formula	symmetry	case	theory	volume [Å3/atom]	experiment
Ti3NbC4	P-43m, cubic	+2% [110] uniaxial strain	LDA	12.8	-
ordered In0.125Ga0.125Al0.75N	Pm, monoclinic	-	PET-OMAD-S (machine-learned potential)	11.2	-
ordered In0.5Ga0.5N	I-42d, tetragonal	-	PBEsol	13.3	-
LaBiTi2O6	P3m1, trigonal	pressure: 2.5 GPa	PBE	13.7	-
ordered GaAs0.5Sb0.5	R3m, rhombohedral	-	PBEsol	25.6	-
Y3Pd4	R-3, rhombohedral	+4.5% [0001] uniaxial strain	PET-MAD-S 1.6 (machine-learned potential)	20.9	-
ordered InP0.25As0.5Sb0.25	R3m, rhombohedral	-	PBEsol	29.0	-
Hf2SiGeTe8	Pmmm	-	r²SCAN	31.4	-
Co3NiSi4	R3, rhombohedral	pressure: 1.5 GPa	GFN1-xTB (tight binding)	11.6	-
CdZnTe2	P3m1	-3% biaxial strain in the (0001) plane	LDA	29.2	-
HfO2	P42/nmc	-1% biaxial strain in the (110) plane	CHGNet 0.3.0+D3(BJ) (machine-learned potential)	11.0	unstrained HfO2 (P21/c): volume = 11.53 Å³/atom (diffraction)
ordered In0.25Ga0.75P0.75As0.25	P3m1, trigonal	-	GFN1-xTB (tight binding)	23.4	-